crystal & symmetry & system & experiment & theory & remark & result \\
\hline
TiRhPdAg & Pmmm & - & - & HSE & - & bulk modulus K 188 GPa \\
F6 In1 Th1 Tl1 & P$\bar{6}$ & -1.5% isotropic strain within the (0001) plane & - & N12 & - & mean clamped-ion dielectric constant 3.291; direction-averaged n(0) 1.814 \\
In1 La1 Sc2 & P4/mmm & using the LaY$_2$In cell parameters & - & HSE & - & calculated bandgap 0.00 eV \\
K2PdH6 & Fm-3m & - & - & r²SCAN & - & lowest ω$_{opt}$(Γ) (< 0 if imaginary) 117.9 cm^-1; mean clamped-ion dielectric constant 2.750; direction-averaged n(0) 1.658; optical anisotropy Δn (n$_e$ − n$_o$) 0.000 \\
Ag1 Ti1 Zn1 & P$\bar{6}$m2 & - & - & GGA-PBEsol & - & Debye temperature from elastic constants 301.9 K \\
Ga3AlN2P2 & P3m1 & - & - & GGA-PBEsol & - & lowest ω$_{opt}$(Γ) (< 0 if imaginary) 67.18 cm^-1 \\
ordered Ba$_{0.5}$Sr$_{0.5}$BiBS$_4$ & Cm & - & - & r²SCAN & - & cell volume per atom 24.7 Å^3/atom \\
AgSbS & Pmn21 & - & - & r²SCAN & - & lowest ω$_{opt}$(Γ) (< 0 if imaginary) 37.01 cm^-1 \\
L12 CrCo3 & Pm-3m & - & - & r²SCAN & - & cell volume per atom 10.8 Å^3/atom \\
Be2 Bi3 P1 Si2 & C2 & - & - & r²SCAN & - & hole effective mass (harmonic mean over directions) 0.145 m0 \\
Ni1 Pd2 Sn4 & R$\bar{3}$m & - & - & HSE & - & DOS near E$_F$ (about ±0.2 eV) 0.295 states/eV per atom \\
cubic calcium ferrate(IV) & Pm$\bar{3}$m & using the SrFeO$_3$ cell parameters & - & rSCAN & - & total magnetic moment per atom 0.78 μB/atom \\
Br6 P1 Rb1 & C2/m & +3% isotropic strain within the (001) plane & - & HSE & - & calculated minimum vertical band gap 1.764 eV; elastic strain energy 1.009 meV/atom; average in-plane stress (σ$_{xx}$ + σ$_{yy}$)/2 (tensile > 0) 0.120 GPa \\
cadmium(II) oxide (CdO) & I4/m & - & CdO (phase not stated): optical gap = 2.1 eV (table mostly from optical gaps) & r²SCAN & - & calculated bandgap 0.62 eV \\
ordered Hf$_{0.5}$Zr$_{0.5}$TaGe & I4mm & - & - & PET-MAD-S 1.6 (machine-learned potential) & - & formation enthalpy -0.66 eV atom⁻¹ \\
Cl4 Li2 Pb1 & C2/m & - & - & GGA-PBEsol & - & polycrystalline shear wave velocity 1.324 km/s; Debye temperature from elastic constants 149.1 K \\
Hf2 N6 Nb1 V3 & P$\bar{6}$m2 & - & - & GGA-PBEsol & without LO-TO splitting & highest optical phonon frequency at Γ 686 cm^-1 \\
Ga1 La1 Ni1 & C2/m & - & Ga1 La1 Ni1 (P21/c): volume = 20.64 Å³/atom (diffraction) & SevenNet-l3i5 (machine-learned potential) & - & cell volume per atom 20.4 Å^3/atom \\
Al6P5As & P3m1 & - & - & GGA-PBEsol & - & formation enthalpy -0.55 eV atom⁻¹ \\
Al4 Co1 Pt3 & R3 & at 6 GPa & - & r²SCAN & - & cell volume per atom 13.5 Å^3/atom \\
Cu7 Ir1 & P4/mmm & - & - & LDA & - & DOS near E$_F$ (about ±0.2 eV) 0.454 states/eV per atom \\
ordered Sn$_{0.25}$Si$_{0.75}$ & Pmn2$_1$ & using the GeSi$_3$ cell parameters & - & GGA-PBEsol & - & DOS near E$_F$ (about ±0.2 eV) 0.049 states/eV per atom \\
Ru3 Si4 W1 & R3 & - & - & LDA & - & formation enthalpy -0.54 eV atom⁻¹ \\
Ir1 Mo1 Ni1 W1 & Fmmm & - & - & LDA & doubtful: it includes the strain energy of another functional's geometry & mixing energy relative to Mo$_2$IrNi and W$_2$IrNi in the Pmmm structure -3.108 meV/atom \\
MgMoSe4 & C2/c & +3% biaxial strain in the (010) plane, other dimensions held & - & r2SCAN+rVV10 & - & elastic strain energy 12.38 meV/atom; average in-plane stress (σ$_{xx}$ + σ$_{yy}$)/2 (tensile > 0) 2.597 GPa \\
HfMn3CuZn & R3m & - & - & MACE-MPA-0 (machine-learned potential) & - & polycrystalline shear wave velocity 2.362 km/s; Debye temperature from elastic constants 331.5 K \\
BeZn3Se4 & Pm & - & - & r²SCAN & - & low-frequency dielectric constant 8.9 \\
B1 Ga1 P2 & P3m1 & +1.5% isotropic strain within the (0001) plane & - & PET-OMAD-S+D3(BJ) (machine-learned potential) & - & lowest ω$_{opt}$(Γ) (< 0 if imaginary) 59.06 cm^-1 \\
Al1 Cs2 F6 K1 & Fm$\bar{3}$m & using the Cs$_2$KSbF$_6$ cell parameters & - & PBE0 & - & calculated bandgap 8.31 eV \\
Hg2 In1 K1 Se4 & I222 & shear strain of +1.5% between the [100] and [010] directions & - & GGA-PBEsol & without LO-TO splitting & highest optical phonon frequency at Γ 239 cm^-1 \\
Be2 Cl5 Cs1 & C2 & - & - & HSE & doubtful & hole effective mass (harmonic mean over directions) 2.321 m0 \\
At3 Ga2 & I4$_1$/amd & - & - & r²SCAN & - & lowest ω$_{opt}$(Γ) (< 0 if imaginary) -46.65 cm^-1 \\